Computed values

1. Fe2CoGe (F-43m): DFT-PBEsol magnetization M 1.25 μB per atom [experiment: saturation moment per atom = 1.25 μB (polycrystal, 5 K, SQUID magnetometry at 5 T)]
2. U4ReOsAl6 (P-3m1), (10-10) surface, slab thickness = 13.6 Å: DFT-PBEsol (remark: doubtful: the cells may differ in a second way, such as a distortion that only some of them made, so their differences needn't come from the stated change) magnetization M 0.20 μB per atom
3. Ni5Si, slab model of the (010) surface, approximately 11 Å thick, with Pt on the outermost Ni sites: DFT-HSE06 magnetization M 0.42 μB per atom
4. HfNbNi2Si4 (P4mm): HSE03 (remark: doubtful) magnetization M 0.19 μB per atom
5. LiTl2TiCl6 (P-3m1): DFT-HSE06 magnetization M 0.10 μB per atom
6. SrPbZnReO6 (I-4): MS-PBEl magnetization M 0.10 μB per atom
7. ScCr2Te4 (C2/m): TASK magnetization M 1.00 μB per atom
8. FeCo2Ni2 (I4mm): DFT-HSE06 magnetization M 1.63 μB per atom
9. MnRh5In4 (P4/mmm): DFT-PBEsol magnetization M 0.45 μB per atom
10. Co2Pd2Ni5, (100) film, about 10 Å thick (on the ordered crystal's own axes): WC magnetization M 0.88 μB per atom
11. ferrous pyrophosphate (P2_1/c), (010) surface, slab thickness = 9.8 Å: r2SCAN+rVV10 magnetization M 0.73 μB per atom
12. BaSr2RhO5 (Immm), (010) surface, 8.9 Å film: DFT-r2SCAN magnetization M 0.11 μB per atom
13. FeCo6NiPd (Cm): SCAN+rVV10 magnetization M 1.67 μB per atom
14. Sn3AsTe2, slab model of the (110) surface, about 12 Å thick, orientation given in the ordered crystal's axes, with titanium in place of the outermost tin: DFT-HSE06 magnetization M 0.24 μB per atom
15. VFeMo6B8 (Cm): HISS magnetization M 0.23 μB per atom
16. Sr2CrReO6 (Fm-3m): DFT-r2SCAN (remark: doubtful) magnetization M 0.10 μB per atom [experiment: Sr2CrReO6 (Fm-3m): saturation moment per atom = 0.129 μB (film, magnetometry)]
17. Fe8Zn (I4/mmm): HISS magnetization M 2.55 μB per atom
18. GdPt2Si2 (P4/nmm), (100) surface, 4.2 Å film: DFT-HSE06 magnetization M 1.42 μB per atom
19. Rh4CoNi5 (C2/m), (110) surface, slab thickness = 10.5 Å: HSEsol (remark: doubtful: the run may have ended in a false, metastable or unconverged electronic or spin state) magnetization M 1.18 μB per atom
20. Ir6CoGa5 (Immm), (001) surface, 6.4 Å film: DFT (LDA) magnetization M 0.06 μB per atom
21. FeB4 (P63/mmc), (10-10) surface, 7.4 Å film: DFT-r2SCAN magnetization M 0.19 μB per atom
22. MnFeSi2 (P2_1), (100) surface, slab thickness = 4.4 Å: DFT-PBEsol magnetization M 0.90 μB per atom
23. Mn3Fe2Co (Cmm2), (010) surface, slab thickness = 3.9 Å: DFT-HSE06 magnetization M 3.19 μB per atom
24. CrRh3 (Pm-3m), (111) surface, 6.5 Å film: DFT (LDA) magnetization M 0.08 μB per atom
25. MnFe2 (Fmmm), (001) surface, slab thickness = 17.9 Å: DFT (LDA) magnetization M 1.65 μB per atom
26. NaMn3O6 (C2/m), (100) surface, slab thickness = 9.4 Å: LDA+U magnetization M 1.00 μB per atom
27. Co6PdNi (P3m1): HSEsol (remark: doubtful: the run may have ended in a false, metastable or unconverged electronic or spin state) magnetization M 1.56 μB per atom
28. Cs2MoOCl5 (I4mm): HSE12s magnetization M 0.11 μB per atom
29. CaCoSb2 (P4/nmm), (100) surface, slab thickness = 8.5 Å: DFT-r2SCAN magnetization M 0.49 μB per atom
30. CrAl4 (I4/m), (100) surface, slab thickness = 9.7 Å: DFT (LDA) magnetization M 0.21 μB per atom
31. KNdS2 (R-3m): DFT-PBEsol magnetization M 0.75 μB per atom
32. WRh2Co, slab model of the (100) surface, film thickness ca. 8 Å, {0001} surface in the underlying hexagonal setting, Ir substitution at the outermost Co positions: DFT-HSE06 magnetization M 0.29 μB per atom